Computed values

DFT-r2SCAN gives InAlN2 (space group I-42d) a density of 5.54 g/cm³, an energy above competing phases of 35 meV/atom and a cohesive energy of 4.72 eV/atom.
r²SCAN+rVV10 predicts that Cd2ZnSe3 (space group Imm2) has a lattice thermal conductivity along a at 300 K by the Boltzmann equation in r2SCAN of 5.53 W/(m K), a lattice thermal conductivity along b at 300 K by the Boltzmann equation in r2SCAN of 4.71 W/(m K), a lattice thermal conductivity along c at 300 K by the Boltzmann equation in r2SCAN of 5.00 W/(m K), a free path beyond which half of the heat is carried at 300 K by the Boltzmann equation in r2SCAN of 129.9 nm, a mean lattice thermal conductivity with one isotope of each element at 300 K by the Boltzmann equation in r2SCAN of 5.16 W/(m K) and a share of the heat-carrying phonons' scattering that is by four-phonon collisions at 300 K by the Boltzmann equation in r2SCAN of 24.6 %. Experiment gives Cd2ZnSe3 (alloy, P63mc) a thermal conductivity of 2.449 W/(m K) (295 K, photopyroelectric diffusivity and effusivity).
phonons alone in r²SCAN, at 300 K predicts that Li2Cu7Ga3 (space group I4/mmm) has a mean free path of electrons at 300 K in r2SCAN of 12.4 nm.
r²SCAN+rVV10, for the best-conducting or the mean polarisation gives PdGeTe4 (space group P2/m) an energy of the lowest plasmon for the best-conducting or the mean polarisation of 17.84 eV.